{"formula": "Al1 As3 In3 N1", "sg": "Pmm2", "case": "at a pressure of 2 GPa", "xc": "HSE06", "remark": "without LO-TO splitting", "highest phonon wavenumber at q = 0 (without LO–TO splitting) [cm-1]": 445}
{"formula": "Zr5Co", "sg": "P4/mmm", "case": "+4.5% shear strain between [100] and [001]", "xc": "HSEsol", "remark": "without LO-TO splitting", "highest phonon wavenumber at q = 0 (without LO–TO splitting) [cm-1]": 215}
{"formula": "delafossite PdCoO2", "sg": "R-3m", "case": "uniaxial ε_[0001] = +1.5%, ε⊥ = 0", "xc": "PET-OMat-S (machine-learned potential)", "remark": "without LO-TO splitting", "highest phonon wavenumber at q = 0 (without LO–TO splitting) [cm-1]": 655, "measured": "unstrained PdCoO2 (delafossite, R-3m): highest zone-centre phonon = 730 cm⁻¹ (single crystal)"}
{"formula": "barium antimonate", "sg": "P4/mmm", "case": "ε_biax = +2% in the (001) plane", "xc": "PBEsol", "remark": "without LO-TO splitting", "highest phonon wavenumber at q = 0 (without LO–TO splitting) [cm-1]": 844}